First-principles data

CaRh2TlSi (I4mm), at 5 GPa; SevenNet-0 (machine-learned potential); volume: 19.3 Å³ per atom
RbZnP (P4/nmm); PBEsol; volume: 23.8 Å³ per atom
ScCo2Sn (Fm-3m), -1.5% biaxial strain in the (001) plane; MS1; volume: 14.6 Å³ per atom [experiment: unstrained ScCo2Sn (Fm-3m): volume = 14.81 Å³/atom (diffraction)]
Ba2ZrS2Te2 (I4/mmm); r2SCAN; volume: 31.9 Å³ per atom
sphalerite-type cadmium selenide; HSE06; volume: 29.0 Å³ per atom [experiment: CdSe (P63mc): volume = 28.05 Å³/atom (diffraction)]
NiPdZn2As2 (P-4m2); HSEsol; volume: 15.6 Å³ per atom
Co$_5$Pt (Cmmm); HSE06; volume: 12.6 Å³ per atom
S$_3$Se$_3$Sn$_2$Zr (P3m1), (0001) plane strained biaxially by +1%; PET-OMat-S+D3(BJ) (machine-learned potential); volume: 24.3 Å³ per atom
zinc-blende GeSi (F-43m); PET-OMAD-S (machine-learned potential); volume: 21.2 Å³ per atom
CoCu$_3$ (R-3m); r2SCAN; volume: 11.5 Å³ per atom
ScTiY (I4mm); PBEsol; volume: 23.2 Å³ per atom
Ti3Nb (Amm2); r2SCAN; volume: 17.4 Å³ per atom